Simulation summary

Cu2BaO2 (I41/amd, no. 141); rigid-ion Morse (force field) (remark: doubtful: it relaxed to a cell whose proportions differ from the given one's by over 8%); volume: 16.0 Å3/atom; vs lab value: volume = 16.48 Å³/atom (diffraction)
Cu2Sc (I4/mmm, no. 139); RPBE; lowest zone-center optical phonon frequency (negative if imaginary): 156.5 1/cm
PbSi5C6 (P3m1, no. 156); PBE0@PBE; calculated band-gap energy: 1.60 eV
CaGe2 (Cmmm); LDA; volume: 22.2 Å3/atom
SrLa2SnO6 (P21/c); SevenNet-0 (machine-learned potential) (remark: without LO-TO splitting); ω_max(Γ): 588 1/cm
AlSb2PTe5 (P-3m1), P-3m1 order with 33% unlike pairs; rev-vdW-DF2; volume: 28.8 Å3/atom
ordered WSe0.5Te1.5 (Imm2, no. 44), ordered Imm2 structure with 36% unlike-atom pairs; rev-vdW-DF2; volume: 24.4 Å3/atom
AsNiO3 (R-3c); PBE (remark: not the ground state); calculated band-gap energy: 0.00 eV
AlN (P-6m2, no. 187); PET-OMat-S+D3(BJ) (machine-learned potential); total energy per atom referenced to the wurtzite (B4) structure: 729.6 meV atom⁻¹
ScIn2GaN4 (Cm), at 7.5 GPa; PBEsol; lattice constant a: 12.33 Å; b-axis length: 3.376 Å; lattice constant c: 5.849 Å; volumetric mass density: 6.176 g/cc; mean nearest-neighbour distance: 2.007 Å; shortest center-to-vertex distance in the Sc coordination polyhedron: 2.027 Å
TiSrO3 (Amm2, no. 38); PBE (remark: doubtful: it includes the strain energy of another functional's geometry); formation energy per atom: -3.13 eV/atom; vs lab value: TiSrO3 (Pm-3m): formation enthalpy = -1671 kJ/mol, or -3.463 eV/atom (298 K, Kubaschewski's thermochemical tables)
α-Si3N4, (0001) plane strained biaxially by -1%; GFN1-xTB (tight binding); volume: 11.3 Å3/atom; vs lab value: unstrained Si3N4 (P31c): volume = 10.49 Å³/atom (diffraction)
Al4As3Sb (Pmm2); PBE; B0: 61 GPa
In (P6/mmm, no. 191); RPBE+D3; volume: 28.3 Å3/atom; vs lab value: In (I4/mmm): volume = 26.14 Å³/atom (diffraction)
In2MgLi (F-43m, no. 216); optB88-vdW; volume: 23.5 Å3/atom
Hg2Pb3S5 (C2/m, no. 12); MACE-MPA-0 (machine-learned potential) (remark: without LO-TO splitting); ω_max(Γ): 227 1/cm
ordered W0.5Mo0.5S1.5Se0.5 (P3m1, no. 156), (0001) plane strained biaxially by -0.5%; HSE06@PBE; calculated band-gap energy: 1.22 eV
Ta2Si4C3Ge3 (P3m1, no. 156); rev-vdW-DF2; formation energy per atom: 0.23 eV/atom
Mo4Se5Te3 (Cm); PBE+D3(BJ) (remark: doubtful); me*: 0.55 m0
Au4NCl (I-4m2, no. 119), at 16 GPa; PBEsol; volume: 16.0 Å3/atom
ordered Hf0.5Zr0.5NiAl (P-62m, no. 189); PBEsol; density of states N(E) averaged over approximately EF ± 0.4 eV: 0.517 states/eV per atom
LuCs3Cl3Br3 (R3m, no. 160), at 1 GPa; PET-OMAD-S (machine-learned potential); volume: 38.4 Å3/atom
Ag2La (P6/mmm, no. 191); r2SCAN; volumetric mass density: 7.944 g/cc; mean nearest-neighbour distance: 2.959 Å; lattice constant a: 4.799 Å; lattice constant c: 3.717 Å; Ag-site bond length averaged over the 3 nearest neighbours: 2.771 Å
Fe5Co4Ni (P4/mmm), -0.5% biaxial strain in the (001) plane; PBEsol; strain perpendicular to the (001) plane: 0.768 %
half-Heusler CoTiSb, at 6 GPa; r²SCAN+rVV10; volume: 16.0 Å3/atom
β-NaS, (11-20) plane strained biaxially by +1.5%; PBEsol; calculated minimum direct energy gap: 1.146 eV
NiNaSi3O8 (P-1, no. 2); r2SCAN; maximum site-projected spin moment: 2.020 Bohr magnetons
Ni2Fe5 (C2/m, no. 12), (001) plane strained biaxially by +2.4%; PBE; maximum first-shell bond length around iron: 2.928 Å; strain perpendicular to the (001) plane: -1.631 %
La3Cs3Si2I4 (Cc, no. 9); PBE; volume: 46.1 Å3/atom
Al2Ga2N3P (Cm, no. 8), +3.6% axial strain in the [010] direction; MACE-MPA-0 (machine-learned potential); strain energy: 8.268 meV atom⁻¹; uniaxial tensile stress (negative in compression): 5.406 GPa
Al6TaTi (Cmmm, no. 65), (010) plane strained biaxially by +3%; PBE; volume: 16.7 Å3/atom
KNaSe (F-43m); r2SCAN; lowest zone-center optical phonon frequency (negative if imaginary): 124.0 1/cm